DFT results

formula, space group, case, theory, remark, result, measured
monoclinic Ge₂Sb₂Se₅, Cm, -, r2SCAN, -, density ρ 5.417 g/cc; average distance from each atom to its closest neighbor 2.621 Å; a 12.74 Å; b-axis length 5.706 Å; unit cell dimension c 8.974 Å; β (conventional cell) 132.6 deg, -
rhombohedral In₂PAs, R3m, -, HSE03, -, calculated energy gap 0.66 eV, -
tetragonal Mn₂YBaO₅, P4/nmm, -, PBE+U, -, max. atomic spin moment m_s 4.380 μ_B, "ordered moment 2.91 μB (for Mn, powder neutron diffraction)"
Pb3As2O8, C2, -, PBE+U, doubtful, conduction-band effective mass 1.00 m0, -
LaAlH6, R-3m, -0.5% biaxial strain in the (0001) plane, MACE-MPA-0+D3(BJ) (machine-learned potential), without LO-TO splitting, highest phonon wavenumber at q = 0 (without LO–TO splitting) 1672 1/cm, -
LiI, Fm-3m, -, PBEsol, -, calculated energy gap 4.31 eV, "band gap 6.1 eV (rock salt, mostly low-temperature values)"
GaAlO3, R3m, +1% biaxial strain in the (0001) plane, PBE+D4, -, orientationally averaged effective hole mass (harmonic average) 0.745 m0; ΔE vs. the undeformed cell 2.817 meV/atom; average of the two in-plane principal stresses (tension taken as positive) 4.625 GPa, -
monoclinic Nb₃Ti₂HfC₅N, Cm, +4.5% shear strain between [001] and [010], PBEsol, -, N(E) within ~0.4 eV of E_F 0.298 states/eV per atom; ΔE vs. the undeformed cell 16.44 meV/atom; stress in shear 10.91 GPa, -